First-principles data

In the lab, Br3RbV (P63/mmc) shows an ordered moment of 1.53 μB (for V, neutron diffraction). When Br3RbV in P63/mmc is calculated with DFT (PBEsol), the largest spin moment on one atom is 2.590 μB.

Measurements on Ni2O4Si (Pnma) find an ordered moment of 2.08 μB (for Ni, 2 K, neutron powder diffraction). When Ni2O4Si in Fd-3m is calculated with WC, the largest spin moment on one atom is 1.593 μB.

When BiCl6Cr in C2 is calculated with DFT (LDA), the largest spin moment on one atom is 2.784 μB.

We ran DFT (PBEsol) on F6InMnV in P312 (-3.6% [11-20] uniaxial strain, lateral dimensions fixed) and found that its largest spin moment on one atom is 4.098 μB, its energy relative to the unstrained cell is 4.647 meV/atom and its uniaxial stress, positive in tension is -2.530 GPa.

When LaMnO6Sb in P312 ((0001) in-plane biaxial strain of +2%, no out-of-plane cell relaxation) is calculated with DFT (PBEsol), the largest spin moment on one atom is 2.721 μB, the magnetocrystalline anisotropy (positive for an easy axis) is 0.005 meV/atom, the magnetocrystalline anisotropy per volume (positive for an easy axis) is 0.064 MJ/m³, the orbital moment of the most magnetic element is -0.024 μB, the energy relative to the unstrained cell is 11.61 meV/atom and the mean in-plane stress, positive in tension is 7.223 GPa.

When MnNaO5P in P-1 is calculated with DFT (PBEsol), the largest spin moment on one atom is 2.373 μB.

When Fe2SiTi in Fm-3m (constrained to the TiFe2Ge lattice) is calculated with DFT (r2SCAN), the largest spin moment on one atom is 0.000 μB, the Poisson's ratio (Hill average) is 0.206, the longitudinal speed of sound in a polycrystal is 7.800 km/s, the transverse speed of sound in a polycrystal is 4.744 km/s and the elastic Debye temperature is 685.1 K.

When O6RuSrTe in P312 (biaxially strained by -1.5% in the (0001) plane) is calculated with HISS, the largest spin moment on one atom is 1.386 μB.

As measured, MnSe2 (pyrite, Pa-3) has an ordered moment of 5 μB (for Mn). We ran DFT (LDA) on MnSe2 in P-3m1 (120° spin spiral) and found that its largest spin moment on one atom is 2.598 μB.

When EuHCl in P4/nmm (+1% uniaxial strain along [110]) is calculated with PBE0, the largest spin moment on one atom is 6.817 μB.

When BrCl3CuFe in P1 is calculated with DFT (r2SCAN), the largest spin moment on one atom is 3.783 μB.

We ran hybrid DFT (HSE06) on NiO6ScTi2 in R3 (remark: doubtful) and found that its largest spin moment on one atom is 1.699 μB.

We ran GAM on BaCl6V in R-3 and found that its largest spin moment on one atom is 1.252 μB.

When Ti2NbVO8 in P2/m is calculated with hybrid DFT (HSE06), the largest spin moment on one atom is 1.780 μB.

When BaCaMnO4 in I4mm is calculated with MS-PBEl, the largest spin moment on one atom is 2.645 μB.

We ran HLE16 on Br6CdNi2 in P-31m and found that its largest spin moment on one atom is 1.280 μB.

In experiments on CrO4P (Cmcm), the ordered moment is 2.55 μB (for Cr, 5 K, powder neutron diffraction). When beta-CrO4P in Cmcm (ferromagnetic) is calculated with mBJ, the largest spin moment on one atom is 2.755 μB.

We ran hybrid DFT (HSE06) on BrCl5K2V in I4mm and found that its largest spin moment on one atom is 1.185 μB.

We ran hybrid DFT (HSE06) on F6FeGe2 in P-1 and found that its largest spin moment on one atom is 3.745 μB.

In experiments on CuO6V2 (P-1), the ordered moment is 0.72 μB (for Cu, assuming one of two possible magnetic structures, extrapolated to 0 K, by neutron diffraction, on a powder). When CuO6V2 in P-1 (+2% uniaxial deformation along [001]) is calculated with HISS, the largest spin moment on one atom is 0.801 μB.

When F6MoNi in R-3 (+2.4% [0001] uniaxial strain, lateral dimensions fixed) is calculated with DFT (r2SCAN), the largest spin moment on one atom is 1.738 μB, the energy relative to the unstrained cell is 2.186 meV/atom and the uniaxial stress, positive in tension is 2.337 GPa.

We ran DFT (r2SCAN) on Ti5Co4Al in P4/mmm (-2% biaxial strain in the (110) plane) and found that its largest spin moment on one atom is 1.261 μB.

Experimentally, MnF2 (rutile, P42/mnm) has an ordered moment of 5 μB (for Mn). When MnF2 in P4/nbm is calculated with DFT (r2SCAN), the largest spin moment on one atom is 4.640 μB.

When CaF6InV in P312 is calculated with TASK, the largest spin moment on one atom is 1.967 μB.